{"compound": "wurtzite CdTe", "space_group": "P63mc", "method": "DFT-r2SCAN", "remark": "without LO-TO splitting", "highest optical phonon frequency at Γ [cm-1]": 143, "experiment": "CdTe (F-43m): highest zone-centre phonon = 141 cm⁻¹ (Raman scattering)"}
{"compound": "intermetallic La2YCd", "space_group": "P4/mmm", "method": "WC", "average vF [10⁵ m/s]": 2.685}
{"compound": "strontium manganese arsenide (SrMn2As2)", "space_group": "P-3m1", "method": "PBEsol+DMFT", "remark": "not the ground state", "largest screened d-shell local moment in the paramagnetic phase [Bohr magnetons]": 3.065, "largest unscreened (instantaneous) d-shell local moment [Bohr magnetons]": 3.336}
{"compound": "intermetallic Ni2AgSn", "space_group": "Cmcm", "method": "DFT (LDA)", "electronic density of states near the Fermi level (within about 0.2 eV) [states/eV per atom]": 0.553}